Computed values

PBEsol+DMFT gives MnCo2CuN (space group P4/mmm) a highest long-lived on-site d-electron moment in the paramagnetic (PM) phase of 3.290 μB and a largest instantaneous d-shell magnetic moment of 3.503 μB.
In the lab, unstrained Zr2Se (Pnnm) shows a volume of 19.98 Å³/atom (diffraction). DFT-r2SCAN predicts that Zr₂Se (space group P6₃/mmc) ((112̄0) biaxial strain, ε = +0.5%) has a volume of 22.1 Å^3/atom.